DFT results

* Sn2YLaSb2O12 [#157], +2.25% biaxial strain in the (0001) plane: r2SCAN cell volume per atom 14.1 Å³/atom
* TiZrRb4P4 [#23]: r²SCAN+SOC cell volume per atom 33.4 Å³/atom
* Al4Ru5Ti [#123], at 5 GPa: MS-PBEl cell volume per atom 13.3 Å³/atom
* Mg4SSe2Te [#40]: PBEsol cell volume per atom 26.8 Å³/atom
* CdBa2O3 [#139]: r2SCAN cell volume per atom 18.9 Å³/atom
* Sn2Ir2Mg [#164]: HSE06 cell volume per atom 18.6 Å³/atom
* AuCu2Ag [I-4m2]: PET-MAD-S 1.6 (machine-learned potential) cell volume per atom 14.6 Å³/atom
* Y2Cu2Se [P-6m2]: r2SCAN cell volume per atom 21.4 Å³/atom
* C4H10NO5Re [Pca21], at 1.5 GPa: MACE-MPA-0+D3(BJ) (machine-learned potential) cell volume per atom 9.2 Å³/atom [lab value: C4H10NO5Re (Pca21) at ambient pressure: volume = 9.40 Å³/atom (100 K, diffraction)]
* PtPd5As [P4/mmm], -0.75% biaxial strain in the (001) plane: TM cell volume per atom 15.3 Å³/atom
* molybdenum (Mo) [#229], -2.4% uniaxial strain along [001]: r²SCAN+rVV10 cell volume per atom 15.4 Å³/atom [lab value: unstrained Mo (Im-3m): volume = 15.58 Å³/atom (diffraction)]
* Bi2Ag3 [#12]: r2SCAN cell volume per atom 23.4 Å³/atom
* Ru3Ge [#221]: r2SCAN cell volume per atom 14.2 Å³/atom
* C7H10O5 [#4], at 0.5 GPa: r²SCAN+D3(BJ) cell volume per atom 8.4 Å³/atom [lab value: C7H10O5 (P21) at ambient pressure: volume = 9.03 Å³/atom (100 K, diffraction)]
* RhFeZr2 [#65]: PBEsol cell volume per atom 16.4 Å³/atom
* GaIn7Se4S4 [#156], +0.75% uniaxial strain along [0001]: PET-OMat-S+D3(BJ) (machine-learned potential) cell volume per atom 27.4 Å³/atom
* Au3PdNi8 [#187]: PET-OMat-S (machine-learned potential) cell volume per atom 13.3 Å³/atom
* Fe2CoNi5 [Pmmm], -2.4% uniaxial strain along [001]: MEAM (force field) cell volume per atom 11.2 Å³/atom
* In5N4P [#160], +2% uniaxial strain along [11-20]: PET-MAD-S 1.6 (machine-learned potential) cell volume per atom 17.4 Å³/atom
* AlMg2SbN4 [#31], +0.75% uniaxial strain along [001]: PBEsol cell volume per atom 12.6 Å³/atom
* Sn2BaTe3 [#164], P-3m1 order with 33% unlike pairs: r2SCAN cell volume per atom 36.3 Å³/atom
* Zr3NiGe2Si2 [Pmm2], at 15 GPa: PBEsol cell volume per atom 15.2 Å³/atom
* C2H4N4 [#14], at 1.5 GPa: r²SCAN+D3(BJ) cell volume per atom 9.4 Å³/atom [lab value: C2H4N4 (P21/c) at ambient pressure: volume = 10.72 Å³/atom (200 K, diffraction)]
* La3NbO7 [Cmcm], +2.4% uniaxial strain along [010]: HSE06 cell volume per atom 15.1 Å³/atom [lab value: unstrained La3NbO7 (Cmcm): volume = 15.01 Å³/atom (diffraction)]